Computed values

[HSE06] Ta4Cr3 (P6/mmm): elastic constant C33 = 399.8 GPa, elastic constant C44 = 63.52 GPa, Hill-averaged Poisson ratio = 0.345, longitudinal wave speed cL in a polycrystal = 5.063 km/s, speed of sound (shear waves, polycrystal) = 2.466 km/s, Debye temperature from elastic wave velocities = 332.6 K
[HSE06] Ir5Au (P4/mmm): elastic constant C33 = 439.6 GPa, elastic constant C44 = 154.9 GPa, Hill-averaged Poisson ratio = 0.288, longitudinal wave speed cL in a polycrystal = 4.928 km/s, speed of sound (shear waves, polycrystal) = 2.689 km/s, Debye temperature from elastic wave velocities = 365.7 K
[PBEsol] Ti2MoNbC4 (P4mm): elastic constant C33 = 661.1 GPa, elastic constant C44 = 172.2 GPa, Hill-averaged Poisson ratio = 0.224, longitudinal wave speed cL in a polycrystal = 9.243 km/s, speed of sound (shear waves, polycrystal) = 5.512 km/s, Debye temperature from elastic wave velocities = 836.3 K
[HSE06] Nb2MoZn (P4/mmm): elastic constant C33 = 239.0 GPa, elastic constant C44 = 79.16 GPa, Hill-averaged Poisson ratio = 0.308, longitudinal wave speed cL in a polycrystal = 5.767 km/s, speed of sound (shear waves, polycrystal) = 3.039 km/s, Debye temperature from elastic wave velocities = 398.7 K
[PBEsol] W3Rh2Pt (P4/mmm): elastic constant C33 = 542.1 GPa, elastic constant C44 = 210.5 GPa, unscreened plasma energy averaged over polarisation directions = 5.808 eV, ħω_p,ab = 6.358 eV, bulk resistivity × MFP, directional mean = 11.06 10⁻¹⁶ Ω m², product of resistivity and electron mean free path in the ab plane = 9.296 10⁻¹⁶ Ω m²
[PBEsol] ordered Ga0.5Al1.5BAs3 (P3m1): elastic constant C33 = 191.3 GPa, elastic constant C44 = 41.00 GPa, Hill-averaged Poisson ratio = 0.257, hardness (Vickers, empirical estimate) = 7.286 GPa, longitudinal wave speed cL in a polycrystal = 5.810 km/s, speed of sound (shear waves, polycrystal) = 3.324 km/s
[vdW-DF-cx] CuScCl4 (I-4): elastic constant C33 = 19.61 GPa, elastic constant C44 = 9.77 GPa, Hill-averaged Poisson ratio = 0.293, longitudinal wave speed cL in a polycrystal = 2.759 km/s, speed of sound (shear waves, polycrystal) = 1.492 km/s, Debye temperature from elastic wave velocities = 170.3 K
[PBEsol] LiNbO3-type magnesium titanate (R3c): elastic constant C33 = 266.7 GPa, elastic constant C44 = 74.72 GPa, Hill-averaged Poisson ratio = 0.289, longitudinal wave speed cL in a polycrystal = 8.530 km/s, speed of sound (shear waves, polycrystal) = 4.649 km/s, Debye temperature from elastic wave velocities = 713.0 K; vs experimental value: MgTiO3 (R-3): Debye temperature = 687 K (from elastic constants, from the density and sound velocities measured by Liebermann); MgTiO3 (ilmenite structure, R-3): longitudinal speed of sound = 8.38 km/s (polycrystal), transverse speed of sound = 4.49 km/s (polycrystal)
[PBEsol] Ru3Al2Si (P4/mmm): elastic constant C33 = 390.8 GPa, elastic constant C44 = 127.2 GPa, Hill-averaged Poisson ratio = 0.276, longitudinal wave speed cL in a polycrystal = 6.988 km/s, speed of sound (shear waves, polycrystal) = 3.888 km/s, Debye temperature from elastic wave velocities = 550.7 K
[rVV10] ordered Hf0.5Zr0.5SeTe (P-3m1): elastic constant C33 = 43.96 GPa, elastic constant C44 = 12.15 GPa, Hill-averaged Poisson ratio = 0.238
[HSEsol] BaCa4Cd (P4/mmm): elastic constant C33 = 23.81 GPa, elastic constant C44 = 13.57 GPa, Hill-averaged Poisson ratio = 0.272, longitudinal wave speed cL in a polycrystal = 3.339 km/s, speed of sound (shear waves, polycrystal) = 1.868 km/s, Debye temperature from elastic wave velocities = 180.5 K
[PBEsol] Hf2Nb2Cu (I4/mmm): elastic constant C33 = 176.5 GPa, elastic constant C44 = 57.48 GPa, unscreened plasma energy averaged over polarisation directions = 4.844 eV, ħω_p,ab = 5.472 eV, ωp ∥ c = 3.243 eV, bulk resistivity × MFP, directional mean = 9.216 10⁻¹⁶ Ω m²
[HSE06+D3(BJ)] TiMoSSe3 (P3m1): elastic constant C33 = 73.50 GPa, elastic constant C44 = 17.79 GPa, Hill-averaged Poisson ratio = 0.241
[PBEsol] Hf4InSnN2 (P-6m2): elastic constant C33 = 269.6 GPa, elastic constant C44 = 101.5 GPa, Hill-averaged Poisson ratio = 0.255, longitudinal wave speed cL in a polycrystal = 4.797 km/s, speed of sound (shear waves, polycrystal) = 2.750 km/s, Debye temperature from elastic wave velocities = 358.3 K
[PBEsol] PbTe2 (I4/mcm): elastic constant C33 = 54.13 GPa, elastic constant C44 = 23.47 GPa, Hill-averaged Poisson ratio = 0.331, longitudinal wave speed cL in a polycrystal = 2.911 km/s, speed of sound (shear waves, polycrystal) = 1.463 km/s, Debye temperature from elastic wave velocities = 153.8 K
[PBEsol] BaAl2H2 (P-3m1): elastic constant C33 = 46.68 GPa, elastic constant C44 = 45.07 GPa, Hill-averaged Poisson ratio = 0.155, longitudinal wave speed cL in a polycrystal = 5.086 km/s, speed of sound (shear waves, polycrystal) = 3.251 km/s, Debye temperature from elastic wave velocities = 408.8 K